* TaWN2 in P-6m2, No. 187, under biaxial strain of -3.6% in the (0001) plane: PBEsol electronic DOS in a window of about ±0.2 eV centered on the Fermi energy 0.361 states/eV per atom, mean Fermi speed 6.370 10⁵ m/s, ΔE vs. the undeformed cell 70.85 meV per atom, direction-averaged in-plane stress σ_ip (positive for tension) -32.31 GPa
* Ti2TaNbCu2Al10 in I4/mmm, No. 139: HSE06 (remark: without LO-TO splitting) highest optical phonon frequency at Γ 393 cm-1
* MgGa2GeO6 in R3, No. 146: PBEsol formation energy -2.10 eV/atom
* Nb3VAu2 in C2/m, No. 12: HSE06 computed E_gap 0.00 eV
* NiAs-type IrSn in P6_3/mmc, No. 194: AM05 electronic DOS in a window of about ±0.2 eV centered on the Fermi energy 0.399 states/eV per atom, mean Fermi speed 7.680 10⁵ m/s
* SrCaSSe in R3m, No. 160: MACE-MPA-0 (machine-learned potential) bulk modulus 48 GPa
* CmCl3 in P6_3/m, No. 176: r²SCANh computed E_gap 5.33 eV
* Mn3Rh in P-4m2, No. 115: TASK electronic DOS in a window of about ±0.4 eV centered on the Fermi energy 0.480 states/eV per atom, maximum spin magnetic moment on a single atom 3.759 μB [experimental value: Mn3Rh (Pm-3m): ordered moment 3.6 μB (for Mn, 77 K, neutron powder diffraction)]
* rocksalt MgTe, -0.5% [001] uniaxial strain: PBEsol average volume per atom 25.7 Å^3/atom [experimental value: unstrained MgTe (P63mc): volume 33.00 Å³/atom (diffraction)]
* Ti3Ag3Au in Cmmm, No. 65, under biaxial strain of -1.6% in the (010) plane: PET-OMat-S (machine-learned potential) average volume per atom 16.9 Å^3/atom
* CaZnPH in P6_3mc, No. 186: PBEsol hole effective mass m_h* harmonically averaged over directions 0.391 mₑ
* Cs2SeI6 in Fm-3m, No. 225: r²SCAN minimum optical phonon frequency ω_min at the Γ point (imaginary modes negative) 21.87 cm-1, average ε_∞ 5.481, direction-averaged n(0) 2.341, Δn (n_e − n_o) 0.000
* SmSc2O4Cl in P4/mmm, No. 123: SOGGA formation energy -3.06 eV/atom
* Ti2Co3Ge in P6_3/mmc, No. 194, fixed Hf2Co3Ge cell: HISS computed E_gap 0.00 eV
* Zn2SbTi3O8 in R-3m, No. 166: optPBE-vdW average volume per atom 12.0 Å^3/atom
* RuNiPtTi in F-43m, No. 216: PBEsol average volume per atom 13.7 Å^3/atom